Computed values

Calculations on ZrNi$_{3}$Ge$_{2}$Si$_{2}$ (Pm) with MACE-MPA-0 (machine-learned potential) yield a volume of 15 Å3/atom.

Calculations on L10 VRh (+2% [100] uniaxial strain) with DFT (r2SCAN) yield a c-axis length of 3.591 angstrom, a D$_{calc}$ of 9.448 g/cm^3, a mean NN distance of 2.644 angstrom, a minimum distance from V to its nearest neighbors of 2.644 angstrom, a longest V bond length in the first coordination shell of 2.774 angstrom and an average transverse strain of -0.534 %. Experiment gives unstrained VRh (P4/mmm) a = 2.749, c = 3.595 Å (diffraction).

With MACE-MPA-0 (machine-learned potential), we obtain for CrRu$_{5}$ (Cmmm) a bulk elastic modulus of 292 GPa.

With DFT-PBEsol, we obtain for Co$_{5}$NiAl$_{6}$ (Cmmm) a formation energy from the elements of -0.6 eV per atom.

Calculations on Ga$_{5}$N$_{2}$PBi$_{2}$ (R3m) with SOGGA (remark: doubtful: it includes the strain energy of another functional's geometry) yield a formation energy from the elements of 0.0 eV per atom.

With hybrid DFT (HSE06), we obtain for Li$_{5}$NBr$_{2}$ (Immm) (+1.5% isotropic strain within the (001) plane) a volume of 18 Å3/atom.

Calculations on Mo$_{2}$Ru (I4/mmm) with DFT (r2SCAN) yield a reflectance (589 nm) of 59.04 %, a n(589 nm) of 3.315, an extinction coefficient at 589 nm of 3.709, a n(193 nm) of 1.019 and an extinction coefficient at 193 nm of 3.273.

Calculations on Mg$_{2}$IrO$_{4}$ (P2/m) with DFT-PBEsol (remark: doubtful) yield a volume of 11 Å3/atom.